Calculated properties

1. ZrN (space group P63/mmc): DFT-LDA a-axis lattice constant 3.144 Å, unit-cell edge length c 5.407 Å, volumetric mass density 7.552 g/cm^3, mean NN distance 2.263 Å, minimum atomic pair distance r$_{min}$ 2.263 Å [lab value: ZrN (cubic, Fm-3m): density = 7.32 g/cm³ (293 K)]
2. 2H-MoS2 (space group P63/mmc): rVV10 a-axis lattice constant 3.215 Å, unit-cell edge length c 12.42 Å [lab value: a = 3.16, c = 12.29 Å (hexagonal)]
3. HfSi$_{5}$N$_{8}$ (space group Pm), Ga-on-Si substitution (GaSi) (site 5 of 5), 1/15 substitution: DFT (PBE) a-axis lattice constant 7.929 Å, lattice constant b 3.019 Å, unit-cell edge length c 7.890 Å, average distance from the impurity site to the 4 nearest atoms 1.899 Å, relative change in mean atomic volume 1.702 %
4. cerium phosphide (CeP) (space group Fm-3m): DFT (PBEsol) a-axis lattice constant 5.711 Å [lab value: a = 5.9 Å (NaCl type, structure type probable)]
5. cubic Laves phase Ru$_{2}$La: DFT-LDA a-axis lattice constant 7.549 Å [lab value: a = 7.763 Å (diffraction)]
6. intermetallic TaOs$_{2}$Al (space group Fm-3m): DFT (PBEsol) a-axis lattice constant 6.169 Å, volumetric mass density 16.64 g/cm^3, mean NN distance 2.671 Å, minimum atomic pair distance r$_{min}$ 2.671 Å
7. tantalum tungsten selenide (TaWSe$_{4}$), vanadium-on-Ta substitution in a sheet, 1/6 substitution: DFT (PBE) a-axis lattice constant 3.388 Å, lattice constant b 5.882 Å, thickness excluding van der Waals radii 3.410 Å, average distance from the impurity site to the 6 nearest atoms 2.519 Å, relative variation of the area per atom -0.774 %
8. scandium indium aluminum oxide (ScInAl$_{2}$O$_{6}$) (space group R3), Ge-on-Al substitution (GeAl) (site 1 of 2), 1/8 substitution: DFT (PBE) a-axis lattice constant 5.189 Å, unit-cell edge length c 13.39 Å, average distance from the impurity site to the 6 nearest atoms 1.950 Å, relative change in mean atomic volume 1.043 %
9. intermetallic LiSr$_{4}$Mg (space group I422): DFT (PBEsol) a-axis lattice constant 8.585 Å, unit-cell edge length c 6.935 Å
10. Ti2CTe2 (space group I4/mmm): r2SCAN+rVV10 a-axis lattice constant 4.138 Å, unit-cell edge length c 13.18 Å, volumetric mass density 5.340 g/cm^3, mean NN distance 2.377 Å, average interlayer distance d 6.592 Å
11. intermetallic AgIn, (100) surface slab, approximately 7 Å thick, indexed in the unit cell of the ordered structure: DFT (PBEsol) a-axis lattice constant 3.483 Å, lattice constant b 4.839 Å, mean NN distance 2.894 Å, thickness excluding van der Waals radii 5.166 Å
12. tin silicide (SnSi$_{7}$) (space group R3m), Bi-on-Sn substitution (BiSn), 1/4 substitution: DFT (PBE) a-axis lattice constant 3.977 Å, unit-cell edge length c 39.00 Å, average distance from the impurity site to the 4 nearest atoms 2.656 Å, relative change in mean atomic volume 0.257 %